DFT results

compound	space group	system	theory	remark	result
Sc6SbSe5	C2/m	-	r2SCAN meta-GGA	-	elongation of the equilibrium shape 1; flatness of the equilibrium shape 1.128; share of the equilibrium shape on its main form of face 64 %; mean surface energy of the equilibrium shape 0.49 J/m²; formation energy of a 5 nm particle -1.584 eV per atom; sphericity of the equilibrium shape 0.80
lanthanum heptatantalate	P-6c2, No. 188	-	r2SCAN meta-GGA	-	depth of the self-trapped electron's level 0.70 eV; electron self-trapping energy 0.21 eV
Bi2SiO5	Cmc21	-	DD-r²SCANH with spin-orbit coupling	-	excess of the least direct gap over the band gap by DD-r2SCANH 0.07 eV
NaTi2(PO4)3	R-3c	no spin	HSE06 hybrid DFT	-	formation energy -2.70 eV/atom
ScRhSi2	Pnma, No. 62	(211) face	r2SCAN meta-GGA	-	work function 4.24 eV
SrLa2Sc2O7	I4/mmm, No. 139	-	an estimate of Ce³⁺'s light (r²SCAN+U ΔSCF and a learned potential's force constants, scaled to measurement)	-	estimated energy of Ce³⁺'s 5d-4f emission 2.86 eV
double perovskite Sr2CaTeO6	-	-	HSE06 hybrid DFT	-	least vertical distance from the electrons' band to the next, near its edge, in HSE06, up to 5 eV 0.44 eV
ordered Cd0.5Zn0.5SnAs2	I-4, No. 82	(211) face	r²SCAN+rVV10	-	surface energy 0.75 J/m2
ordered In0.5GaAl0.5O3	C2/c, No. 15	-	r²SCAN+rVV10	-	volume 10.9 Å³/atom
Mo2Pd3	C2/m, No. 12	(20-1) face	r2SCAN meta-GGA	-	work function 4.48 eV
chromium(II) orthosilicate	Fddd, No. 70	neutral chromium vacancy, chromium chemical potential at its upper limit	r2SCAN meta-GGA	-	formation energy 2.16 eV
CaBi2Se2F4	I4/mmm, No. 139	-	HSE06 hybrid DFT	-	calculated least direct gap 2.39 eV
Y5Mo2O12	C2, No. 5	neutral molybdenum vacancy, molybdenum chemical potential at its upper limit	r²SCAN+U	-	formation energy 3.22 eV
Mg3MoO6	R-3, No. 148	-	HSE06 with spin-orbit coupling	-	excess of the least direct gap over the band gap by HSE06 with spin-orbit coupling 0.12 eV; narrowing of HSE06's band gap by spin-orbit coupling 0.01 eV
LaMg5Zn2	Immm	(100) surface	r2SCAN meta-GGA	-	work function 3.42 eV
Sc3AsS	Pnma, No. 62	-	r2SCAN meta-GGA	-	shear modulus 57 GPa; Young's modulus 141 GPa
MnNi6Al	P4/mmm	-	r2SCAN meta-GGA	-	shear modulus 97 GPa; Young's modulus 249 GPa
CsIn2Br3	Cmcm, No. 63	-	HSE06 hybrid DFT	-	calculated least direct gap 2.56 eV
Ti12Ga3Ge	P-6m2, No. 187	-	r2SCAN meta-GGA	-	formation energy -0.37 eV/atom
ε-Cu15Si4	-	(111) face	RPBE	-	adsorption energy of O by RPBE 0.11 eV; adsorption energy of CO by RPBE -0.83 eV; adsorption energy of O less that of CO by RPBE 0.94 eV
BaMn2Ge2	I4/mmm, No. 139	-	r2SCAN meta-GGA	-	volume 21.9 Å³/atom
K3SbSeS3	Cmc21, No. 36	-	r2SCAN meta-GGA	-	formation energy -1.06 eV/atom
cobalt tellurite	Pnma, No. 62	-	r2SCAN meta-GGA	-	formation energy -1.08 eV/atom
Zr3Sb	I-4, No. 82	(110) face	r2SCAN meta-GGA	on (110), next to Zr	barrier to splitting adsorbed H2O in r2SCAN 0.14 eV; energy of H2O's fragments side by side in r2SCAN -3.62 eV; transition-state energy for splitting H2O in r2SCAN -0.824 eV